First-principles data

With MACE-MPA-0 (machine-learned potential), we obtain for Pb2GeMgTe4 (space group Cmmm) an atomic volume of 31.7 Å³ per atom.
With r2SCAN+rVV10, we obtain for Nb₂Zr₂B₃ (space group C2/m) an atomic volume of 15.1 Å³ per atom.
Calculations on AlCo2 (space group Fd-3m) with DFT (r2SCAN) yield an atomic volume of 12.2 Å³ per atom.
With PET-OMat-S (machine-learned potential), we obtain for Ni₃Pt₄Cr (space group I4/mmm) an atomic volume of 13.5 Å³ per atom.
In experiments on LiInS2 (Pna21), the volume is 22.43 Å³/atom (diffraction). With DFT (r2SCAN), we obtain for chalcopyrite LiInS2 (space group I-42d) an atomic volume of 22.8 Å³ per atom.
Calculations on Ge₃SnSeTe₃ (space group R3m) with DFT (LDA) yield an atomic volume of 26.1 Å³ per atom.
With PET-OMat-S (machine-learned potential), we obtain for Mo₃W₂Nb₃ (space group Immm) ((001) in-plane biaxial strain of -2%) an atomic volume of 16.4 Å³ per atom.
Calculations on Au₅Cr₃ (space group Cmmm) (P = 2 GPa) with hybrid DFT (HSE06) (remark: not the ground state) yield an atomic volume of 17.1 Å³ per atom.
With MS0, we obtain for RuIr2Co (space group Pmmm) (spins parallel) (remark: doubtful) an atomic volume of 13.1 Å³ per atom.
Calculations on Al₂GaSb₃ (space group P3m1) (P3m1 ordering, 17% unlike pairs) with hybrid DFT (HSE06) yield an atomic volume of 29.2 Å³ per atom.
With PET-OMat-S (machine-learned potential), we obtain for NiCsS₂ (space group Immm) an atomic volume of 28.3 Å³ per atom.
With DFT (r2SCAN), we obtain for Rb4CuAu3O8 (space group Cm) (at 1 GPa) an atomic volume of 20.3 Å³ per atom.